{"formula": "GaBrCl", "sg": "C2/m, #12", "xc": "evGW0 from r2SCAN", "least direct gap by evGW0 [eV]": 5.31}
{"formula": "monoclinic LaTaO4", "sg": "P21/c", "xc": "evGW0 from r2SCAN", "least direct gap by evGW0 [eV]": 5.98}
{"formula": "CS14", "sg": "R-3m, #166", "xc": "evGW0 from r2SCAN", "least direct gap by evGW0 [eV]": 4.40}
{"formula": "Li2GeO3", "sg": "C2/c, #15", "xc": "evGW0 from r2SCAN", "least direct gap by evGW0 [eV]": 8.13, "lab value": "Li2GeO3 (Cmc21): optical gap 6.0 eV"}
{"formula": "NbGaBa2O6", "sg": "Fm-3m, #225", "xc": "evGW0 from r2SCAN", "least direct gap by evGW0 [eV]": 5.38}
{"formula": "cubic perovskite MgAgF3", "xc": "evGW0 from r2SCAN", "least direct gap by evGW0 [eV]": 7.15}
{"formula": "Mg2SeS", "sg": "P-6m2, #187", "xc": "evGW0 from r2SCAN", "least direct gap by evGW0 [eV]": 4.64}
{"formula": "Zn2CdMgTe4", "sg": "I-42m, #121", "xc": "evGW0 from r2SCAN", "least direct gap by evGW0 [eV]": 2.66}
{"formula": "calcite-type GaBO3", "xc": "evGW0 from r2SCAN", "least direct gap by evGW0 [eV]": 7.58}
{"formula": "SiSF2", "sg": "Amm2, #38", "xc": "evGW0 from r2SCAN", "least direct gap by evGW0 [eV]": 8.77}
{"formula": "Cu3Y3Sb4", "sg": "I-43d, #220", "xc": "evGW0 from r2SCAN", "least direct gap by evGW0 [eV]": 0.80}
{"formula": "rhombohedral perovskite AlLaO3", "xc": "evGW0 from r2SCAN", "least direct gap by evGW0 [eV]": 6.54, "lab value": "band gap 5.6 eV (perovskite)"}
{"formula": "Mo2SnO8", "sg": "P-3m1, #164", "xc": "evGW0 from r2SCAN", "least direct gap by evGW0 [eV]": 6.52}
{"formula": "Rh2SrO4", "sg": "Pnma, #62", "xc": "evGW0 from r2SCAN", "least direct gap by evGW0 [eV]": 2.21}
{"formula": "SnSiO4", "sg": "I41/amd, #141", "xc": "evGW0 from r2SCAN", "least direct gap by evGW0 [eV]": 5.38}
{"formula": "AlGaO3", "sg": "R-3, #148", "xc": "evGW0 from r2SCAN", "least direct gap by evGW0 [eV]": 7.55, "lab value": "AlGaO3 (alloy, R-3c): band gap 6.45 eV (film, XPS energy-loss onset)"}
{"formula": "ZrTe2O8", "sg": "P2, #3", "xc": "evGW0 from r2SCAN", "least direct gap by evGW0 [eV]": 5.30}
{"formula": "CdCl2", "sg": "P42/mnm, #136", "xc": "evGW0 from r2SCAN", "least direct gap by evGW0 [eV]": 5.36, "lab value": "CdCl2 (R-3m): band gap 6.4 eV (single crystal, near-normal-incidence reflectance)"}
{"formula": "GaIn3Pt4Nb4", "sg": "I-42m, #121", "xc": "evGW0 from r2SCAN", "least direct gap by evGW0 [eV]": 0.91}
{"formula": "perovskite SrHfS3", "sg": "Pnma", "xc": "evGW0 from r2SCAN", "least direct gap by evGW0 [eV]": 2.82}
{"formula": "Be2CaSrO4", "sg": "I-4, #82", "xc": "evGW0 from r2SCAN", "least direct gap by evGW0 [eV]": 7.87}
{"formula": "ScYS3", "sg": "Pnma, #62", "xc": "evGW0 from r2SCAN", "least direct gap by evGW0 [eV]": 3.74}